Relaxed structures from a DFT study of interstitial Au in BaTiO3 (R3m)

They can include metastable forms and reference structures, such as a clean host or a free molecule. Learned potentials proposed many of the starting structures, and made any amorphous part.

A periodic cell (1 Au, 12 Ba, 36 O and 12 Ti atoms, charge +1), relaxed in DD-RSH-CAM:
61
Lattice="-5.6797 6.5584 -4.6628 2.8399 8.198 4.6628 5.6797 6.5584 -4.6628" pbc="T T T"
Ba 0.039 13.105 -9.209
O 2.874 9.817 -6.918
O 0.07 14.931 -6.893
O 1.448 12.309 -6.807
Au -1.958 11.093 -6.645
Ti 3.045 8.253 -5.856
Ti -2.782 8.146 -5.745
Ti 0.196 13.024 -5.667
Ba -0.099 6.608 -4.693
O 4.219 8.973 -4.642
O -1.456 9.062 -4.589
O 1.351 9.074 -4.566
Ba 2.922 11.447 -4.628
O -0.02 11.539 -4.567
O 1.391 14.012 -4.575
O 4.158 13.981 -4.637
Ba 0.01 16.375 -4.587
O 2.733 16.5 -4.589
O -2.912 6.555 -4.541
Ba -2.977 11.569 -4.159
Ti -2.716 4.981 -3.456
Ti 0.055 9.736 -3.503
Ti 2.914 14.622 -3.455
Ti 5.784 9.739 -3.34
O 1.311 5.81 -2.46
Ba 5.663 13.134 -2.472
O -1.47 5.748 -2.353
O 2.774 13.145 -2.368
O 4.213 15.514 -2.367
Ba 0.011 3.299 -2.275
O -0.059 8.29 -2.346
O 1.364 10.684 -2.274
O 4.138 10.688 -2.301
O 6.963 10.73 -2.253
Ba 3.184 17.798 -2.308
O 4.512 6.29 -2.236
Ba -2.808 8.221 -2.241
Ba 2.852 8.202 -2.241
Ba -0.006 13.092 -2.239
O 1.319 15.58 -2.155
O -1.565 10.754 -2.141
Ti 0.126 6.499 -1.176
Ti 2.8 11.325 -1.224
Ti -2.796 11.443 -0.968
O -0.022 5.024 -0.086
O 1.329 7.368 -0.081
O 4.083 12.367 -0.111
O 5.566 14.839 -0.091
Ba 0.025 9.803 0.009
O 2.805 9.933 0.008
O 6.857 12.411 -0.033
O -1.565 12.317 0.109
O 1.284 12.347 0.073
O 1.36 2.51 0.165
O 4.187 7.465 0.213
Ti 5.389 13.253 0.661
Ti 2.986 8.191 1.338
O 2.737 6.695 2.417
O 1.376 9.081 2.371
O 5.405 11.165 2.396
O 4.178 8.983 2.473

A periodic cell (1 Au, 12 Ba, 36 O and 12 Ti atoms, charge +4, net moment 1 μB), relaxed in HSE06 with forces of up to 0.21 eV/Å left:
61
Lattice="-5.6797 6.5584 -4.6628 2.8399 8.198 4.6628 5.6797 6.5584 -4.6628" pbc="T T T"
O 1.402 12.242 -6.957
O 2.841 9.85 -6.94
O -1.431 12.214 -6.941
O -0.011 14.59 -6.824
Ti 0.037 13.032 -5.955
Ti -2.68 8.247 -5.733
Ba 5.625 6.602 -4.664
Ba 2.872 11.499 -4.675
O -2.888 6.483 -4.576
O -1.411 8.988 -4.578
O 1.398 9.045 -4.593
O 4.273 9.055 -4.592
O -0.006 11.382 -4.582
O -1.505 13.823 -4.551
O 1.488 13.819 -4.551
O 2.781 16.293 -4.552
O 1.379 18.83 -4.575
O 2.846 6.51 -4.541
O -4.286 9.012 -4.529
Ba 0.005 15.815 -4.271
Ti 5.677 9.876 -3.707
Ti 0.087 9.84 -3.629
Ti 2.85 14.765 -3.619
Ti 2.822 5.123 -3.439
Ba 5.671 13.596 -2.701
Ba 2.828 17.992 -2.38
O -1.398 5.748 -2.334
O 1.42 5.721 -2.315
O 0.001 8.146 -2.302
Ba -2.885 8.239 -2.303
Ba 2.884 8.259 -2.331
O 1.45 10.655 -2.26
Ba 0.027 13.049 -2.33
O 4.285 15.655 -2.274
O 4.301 10.644 -2.226
O -1.493 10.696 -2.235
O 7.068 10.682 -2.222
O 2.891 13.033 -2.239
O -2.858 13.121 -2.233
O -1.457 15.513 -2.172
O 1.409 15.499 -2.165
O -0.064 17.822 -2.199
Ti -0.062 6.609 -1.363
Ti 5.695 16.517 -1.313
Ti -2.702 11.587 -1.236
Ti 2.704 11.559 -1.219
Au 5.675 11.478 -1.074
Ba -0.01 9.891 -0.061
Ba 2.888 14.759 -0.056
O 0.005 4.881 0.04
Ba 2.823 4.911 0.01
O -1.453 7.411 -0.04
O 1.448 7.413 -0.043
O -1.428 12.285 0.041
O 1.42 12.277 0.016
O 2.908 9.747 0.127
O 4.284 12.269 0.084
Ti 2.786 8.144 0.98
Ti -0.026 13.183 1.1
Ba 2.845 11.474 2.296
O 1.369 9.11 2.397

A periodic cell (1 Au, 12 Ba, 36 O and 12 Ti atoms, charge +1), relaxed in HSE06:
61
Lattice="-5.6797 6.5584 -4.6628 2.8399 8.198 4.6628 5.6797 6.5584 -4.6628" pbc="T T T"
O 1.473 12.311 -6.982
O -1.314 12.369 -7.025
O 0.064 14.832 -6.987
Ba -0.017 9.841 -6.899
O 2.792 9.814 -6.894
Ti -2.954 8.174 -5.766
Ti 2.661 8.254 -5.829
Ti -0.123 13.069 -5.766
Ba -5.603 6.643 -4.653
O 2.98 6.639 -4.71
O 0.036 11.574 -4.668
O -1.345 13.95 -4.67
O 1.626 18.935 -4.684
O -2.784 6.538 -4.565
Ba -0.054 6.522 -4.629
O -4.161 9.019 -4.624
O 1.454 8.992 -4.574
O 4.334 9.068 -4.58
Ba 2.777 11.471 -4.587
O 1.491 13.988 -4.596
O 4.286 13.983 -4.597
Ba -0.013 16.369 -4.616
O 2.901 16.468 -4.586
O -1.329 9.073 -4.499
Ba -2.649 11.538 -4.198
Ti -2.98 5.008 -3.442
Ti -0.04 9.709 -3.387
Ti 5.572 9.779 -3.431
Ti 2.721 14.667 -3.404
Ba 5.667 13.097 -2.426
O 1.154 6.342 -2.348
Ba -2.886 8.189 -2.252
O 1.528 10.7 -2.258
O 4.367 10.671 -2.341
O 2.896 13.138 -2.324
O -2.742 13.246 -2.291
O 1.504 15.5 -2.268
O 0.256 17.78 -2.274
O -1.45 5.735 -2.206
Ba 2.856 8.232 -2.232
O -0.095 8.389 -2.209
O -4.106 10.723 -2.185
O -1.321 10.746 -2.192
Ba 0.022 13.129 -2.248
O -1.345 15.61 -2.219
O 4.305 15.61 -2.214
Au 1.893 4.58 -1.963
Ti -0.191 6.483 -1.065
Ti -2.773 11.329 -1.06
Ti 2.76 11.431 -1.107
O 4.511 12.399 -0.056
O 0.059 4.97 0.019
O 2.933 9.921 0.02
O 1.552 12.284 0.015
O 1.515 7.432 0.123
Ba -0.017 9.814 0.063
O -1.314 12.335 0.105
Ti 5.946 13.241 0.703
Ti 2.736 8.143 1.251
O 1.444 9.004 2.335
Ba 2.478 11.284 2.305

A periodic cell (1 Au, 12 Ba, 36 O and 12 Ti atoms, charge +4, net moment 1 μB), relaxed in DD-RSH-CAM with forces of up to 0.44 eV/Å left:
61
Lattice="-5.6797 6.5584 -4.6628 2.8399 8.198 4.6628 5.6797 6.5584 -4.6628" pbc="T T T"
O 2.851 9.861 -6.96
O 1.402 12.224 -6.962
O -2.832 9.777 -6.869
O -1.437 12.213 -6.94
O -0.014 14.561 -6.819
Ti 0.045 12.998 -5.972
Ba 2.854 11.479 -4.668
O 4.224 13.959 -4.693
O 2.86 6.562 -4.564
O -1.423 9.021 -4.62
O 1.383 9.048 -4.617
O 4.273 9.073 -4.592
O -0.023 11.386 -4.595
O 1.495 13.801 -4.556
O -2.849 6.511 -4.544
O -4.299 9.032 -4.515
O -1.522 13.848 -4.525
O 2.779 16.264 -4.53
Ba 0.009 15.792 -4.298
Ti -0.002 9.797 -3.697
Ti 5.676 9.883 -3.708
Ti 2.859 14.714 -3.637
Ti 2.835 5.181 -3.455
Ba 5.691 13.575 -2.703
Ba 2.82 17.954 -2.389
O -1.385 5.74 -2.317
O 1.427 5.763 -2.32
O -0.017 8.144 -2.312
Ba -2.889 8.23 -2.313
Ba 2.875 8.28 -2.326
Ba -0.005 13.027 -2.344
O 4.315 15.655 -2.268
O -1.51 10.689 -2.24
O 1.473 10.679 -2.249
O 4.3 10.662 -2.201
O 7.056 10.681 -2.204
O 2.896 13.046 -2.226
O -2.874 13.081 -2.228
O 1.38 15.502 -2.157
O -1.344 15.625 -2.148
Ti -0.063 6.598 -1.383
Ti 5.688 16.5 -1.3
Ti 2.69 11.537 -1.232
Ti -2.721 11.58 -1.246
Au 5.678 11.498 -1.055
Ti 0.037 16.186 -1.066
Ba -0.019 9.871 -0.09
Ba 2.882 14.749 -0.06
O 0.014 4.886 0.043
Ba 2.812 4.938 0.029
O 1.467 7.453 -0.014
O -1.405 12.291 0.045
O 1.402 12.288 0.036
O 2.887 9.779 0.099
O 4.328 12.282 0.145
O 7.065 12.297 0.087
Ti 2.801 8.204 0.996
Ti -0.016 13.087 1.126
Ba 2.857 11.453 2.305
O 1.382 9.118 2.405
Ba 2.816 8.237 4.625

A periodic cell (1 Au, 12 Ba, 36 O and 12 Ti atoms, charge +1), relaxed in r2SCAN with forces of up to 0.20 eV/Å left:
61
Lattice="-5.6797 6.5584 -4.6628 2.8399 8.198 4.6628 5.6797 6.5584 -4.6628" pbc="T T T"
Ba 0.043 13.118 -9.25
O 2.89 9.834 -6.934
O 1.441 12.299 -6.851
O 0.068 14.906 -6.881
Au -1.921 11.111 -6.617
Ti 3.009 8.256 -5.834
Ti -2.786 8.163 -5.738
Ti 0.15 13.061 -5.685
Ba -0.093 6.621 -4.667
O -2.899 6.556 -4.572
O 4.223 8.989 -4.618
O -1.478 9.057 -4.609
O 1.368 9.064 -4.575
O -0.054 11.518 -4.591
Ba 2.877 11.461 -4.623
O 1.402 13.996 -4.581
O 4.189 13.965 -4.643
Ba -0.005 16.383 -4.586
O 2.766 16.465 -4.587
Ti -2.745 4.967 -3.451
Ti 0.031 9.776 -3.48
Ti 5.748 9.755 -3.351
Ti 2.89 14.663 -3.434
O 1.332 5.793 -2.429
Ba 5.652 13.132 -2.419
Ba 0.003 3.297 -2.272
O -1.462 5.754 -2.338
O 4.492 6.319 -2.317
Ba 2.819 8.225 -2.253
O -0.057 8.272 -2.332
O 1.342 10.686 -2.295
O 4.154 10.691 -2.3
Ba -0.025 13.108 -2.254
O 2.774 13.136 -2.341
O 4.247 15.511 -2.337
Ba 3.187 17.812 -2.309
Ba -2.823 8.219 -2.244
O -1.526 10.72 -2.179
O 6.979 10.716 -2.224
O 1.367 15.58 -2.203
Ti 2.778 11.36 -1.2
Ti 0.082 6.52 -1.148
Ti -2.808 11.455 -0.986
O 4.094 12.341 -0.091
O 5.577 14.836 -0.067
O -0.036 4.998 -0.038
O 1.348 7.378 -0.032
Ba 0.01 9.816 0.021
O 2.788 9.905 0.021
O 1.329 12.335 0.047
O 6.913 12.387 -0.003
O 1.372 2.505 0.137
O -1.514 12.311 0.095
O 4.203 7.425 0.157
Ba 2.675 5.007 0.498
Ti 5.401 13.242 0.721
Ti 2.953 8.195 1.293
O 2.753 6.667 2.437
O 4.187 8.989 2.428
O 1.38 9.065 2.38
O 5.419 11.197 2.366

A periodic cell (12 Ba, 36 O and 12 Ti atoms), relaxed in DD-RSH-CAM with forces of up to 0.13 eV/Å left:
60
Lattice="-5.6797 6.5584 -4.6628 2.8399 8.198 4.6628 5.6797 6.5584 -4.6628" pbc="T T T"
Ba 0.033 13.109 -9.253
Ba 0.039 9.816 -6.966
O -2.845 9.786 -6.855
O 2.812 9.79 -6.908
O -1.386 12.331 -6.872
O 1.367 12.316 -6.882
Ti -2.754 8.236 -5.853
Ti 2.969 8.257 -5.849
Ti 0.07 12.981 -5.78
O 2.816 16.464 -4.653
O -2.866 6.521 -4.552
Ba 0.053 6.541 -4.639
O 2.83 6.511 -4.553
O -1.433 9.023 -4.579
O 1.342 9.047 -4.554
O 4.185 8.992 -4.647
Ba 2.873 11.449 -4.615
Ba -2.787 11.461 -4.608
O -0.008 11.526 -4.608
O 1.407 13.962 -4.592
O 4.207 13.969 -4.584
Ba 0.047 16.366 -4.616
Ti -2.694 4.989 -3.494
Ti 0.043 9.703 -3.469
Ti 5.821 9.766 -3.389
Ti 2.94 14.634 -3.437
Ba 0.053 3.288 -2.284
O -1.475 5.717 -2.309
Ba 2.887 8.15 -2.286
Ba -2.807 8.167 -2.25
O -0.022 8.265 -2.303
O 5.66 8.268 -2.302
O 7.035 10.661 -2.323
Ba 0.053 13.095 -2.286
Ba 5.71 13.101 -2.278
O 2.83 13.168 -2.297
O 4.196 15.559 -2.303
O 1.37 5.776 -2.224
O -1.477 10.707 -2.243
O 1.436 10.684 -2.243
O 4.202 10.699 -2.236
O 1.341 15.615 -2.201
Ti 2.865 11.326 -1.155
Ti 0.143 6.485 -1.052
Ti -2.694 11.403 -1.057
O -0.028 4.983 0.019
O 1.368 7.379 0.028
O 2.83 9.911 0.031
O -1.479 12.28 0.023
O 1.359 2.489 0.105
O 4.194 7.44 0.121
Ba 0.04 9.813 0.064
O 1.369 12.335 0.099
O 4.296 12.323 0.116
O 7.045 12.333 0.11
Ti 5.712 13.125 1.078
Ti 2.967 8.118 1.279
O 2.809 6.634 2.354
O 1.361 9.047 2.417
O 4.224 9.022 2.4

A periodic cell (1 Au, 12 Ba, 36 O and 12 Ti atoms, charge +1), relaxed in DD-RSH-CAM with forces of up to 0.10 eV/Å left:
61
Lattice="-5.6797 6.5584 -4.6628 2.8399 8.198 4.6628 5.6797 6.5584 -4.6628" pbc="T T T"
O 1.477 12.299 -6.997
O -1.317 12.382 -7.043
O 0.064 14.833 -6.999
Ba -0.006 9.832 -6.887
O 2.793 9.824 -6.918
Ti 2.659 8.257 -5.83
Ti -0.123 13.073 -5.774
Ti -2.958 8.127 -5.735
Ba -5.601 6.647 -4.654
O 2.98 6.676 -4.72
O 0.021 11.577 -4.689
O -1.333 13.944 -4.687
O 1.618 18.948 -4.683
O -2.781 6.521 -4.566
Ba -0.039 6.503 -4.607
O -4.162 9.009 -4.632
O 1.453 8.998 -4.597
O 4.33 9.076 -4.588
Ba 2.768 11.468 -4.593
O 1.502 13.975 -4.602
Ba -0.021 16.363 -4.618
O 2.897 16.462 -4.576
O -1.327 9.056 -4.483
Ba -2.67 11.57 -4.18
Ti -2.987 4.982 -3.439
Ti -0.058 9.697 -3.379
Ti 5.552 9.775 -3.444
Ti 2.728 14.65 -3.403
Ba 5.674 13.09 -2.437
O 1.211 6.186 -2.293
O 1.523 10.685 -2.263
O 4.364 10.654 -2.339
Ba 0.019 13.116 -2.258
O 2.917 13.094 -2.335
O -2.736 13.255 -2.291
O 1.541 15.414 -2.259
O 0.345 17.629 -2.28
O -1.442 5.727 -2.215
Ba -2.89 8.185 -2.247
Ba 2.832 8.204 -2.221
O -0.045 8.333 -2.245
O -4.09 10.73 -2.163
O -1.319 10.709 -2.192
O -1.345 15.589 -2.209
O 4.321 15.605 -2.22
Au 2.004 4.415 -1.969
Ti -0.181 6.451 -1.076
Ti 2.754 11.431 -1.141
Ti -2.779 11.327 -1.04
O 0.049 4.963 0.028
O -1.372 7.405 0.045
O 2.937 9.927 0.019
O 1.557 12.275 -0.01
O 4.536 12.437 -0.046
O 1.535 7.441 0.134
Ba -0.013 9.79 0.056
O -1.316 12.328 0.099
Ti 5.954 13.286 0.696
Ti 2.744 8.166 1.261
O 1.458 9.02 2.33
Ba 2.47 11.307 2.288
